Computed values

Compound, Space group, Functional, Remark, Result, observed
Be2GeSiN4, I-4, hybrid DFT (HSE06), -, ε_inf 4.51; refractive index (RI) 2.12; optical birefringence 0.015; normal-incidence reflectance below the band gap 0.130; electronic contribution to the polarizability 9.01 Å³ per formula unit, -
Li2SeO4·H2O, P21, DFT (r2SCAN), -, ε_inf 2.34; phonon contribution to the static permittivity 2.48; refractive index (RI) 1.53; optical birefringence 0.037; normal-incidence reflectance below the band gap 0.044; electronic contribution to the polarizability 8.24 Å³ per formula unit, -
Ru2CrGe, Fm-3m, hybrid DFT (HSE06), -, ε_inf 27.4; refractive index (RI) 5.23; optical birefringence 0.000; normal-incidence reflectance below the band gap 0.461; electronic contribution to the polarizability 11.4 Å³ per formula unit, -
LiNbO3, C2/c, DFT (r2SCAN), -, ε_inf 3.99; phonon contribution to the static permittivity 16.2; refractive index (RI) 2.00; optical birefringence 0.405; normal-incidence reflectance below the band gap 0.111; electronic contribution to the polarizability 7.15 Å³ per formula unit, "LiNbO3 (R3c): electronic permittivity 4.5 (single crystal, at 1060 nm, square of refractive index at 1.06 um), refractive index 2.2 (at 1550 nm), size of the birefringence 0.09 (single crystal, at 589 nm)"
MgH4C4O6, C2/c, hybrid DFT (HSE06), -, ε_inf 2.38; refractive index (RI) 1.54; optical birefringence 0.106; normal-incidence reflectance below the band gap 0.046; electronic contribution to the polarizability 10.7 Å³ per formula unit, -
NaNbO3, R3c, hybrid DFT (HSE06), -, ε_inf 4.43; refractive index (RI) 2.10; optical birefringence 0.082; normal-incidence reflectance below the band gap 0.126; electronic contribution to the polarizability 7.62 Å³ per formula unit, -
BaCuTeF, P4/nmm, DFT (r2SCAN), has imaginary modes, ε_inf 6.14; refractive index (RI) 2.48; optical birefringence 0.474; normal-incidence reflectance below the band gap 0.181; electronic contribution to the polarizability 13.9 Å³ per formula unit; highest polar LO phonon frequency 328 cm^-1, -
NiMn2O4, Imma, hybrid DFT (HSE06), -, ε_inf 6.42; refractive index (RI) 2.53; optical birefringence 0.186; normal-incidence reflectance below the band gap 0.188; electronic contribution to the polarizability 11.4 Å³ per formula unit, -
NdVO3, P-1, r2SCAN+U and HSE06, -, ε_inf 4.91; phonon contribution to the static permittivity 14.3; refractive index (RI) 2.22; optical birefringence 0.125; normal-incidence reflectance below the band gap 0.143; electronic contribution to the polarizability 8.04 Å³ per formula unit, -
hexagonal ZnIn2S4, P63mc, r2SCAN and r2SCAN+rVV10, -, ε_inf 6.80; phonon contribution to the static permittivity 5.06; refractive index (RI) 2.61; optical birefringence 0.102; normal-incidence reflectance below the band gap 0.199; electronic contribution to the polarizability 25.0 Å³ per formula unit, "ZnIn2S4 (R3m): refractive index 2.5 (single crystal, at 480 nm, interference fringes at 10 micrometre wavelength); ZnIn2S4 (phase not stated): electronic permittivity 6 (in the basal plane, 300 K, uniaxial (non-spinel) modification, infrared)"
Lu3Y5O12, P1, DFT (r2SCAN), -, ε_inf 3.79; phonon contribution to the static permittivity 9.00; refractive index (RI) 1.95; optical birefringence 0.002; normal-incidence reflectance below the band gap 0.103; electronic contribution to the polarizability 33.4 Å³ per formula unit, -
SrAg2ZnF8, P-1, hybrid DFT (HSE06), -, ε_inf 2.71; refractive index (RI) 1.65; optical birefringence 0.238; normal-incidence reflectance below the band gap 0.060; electronic contribution to the polarizability 14.7 Å³ per formula unit, -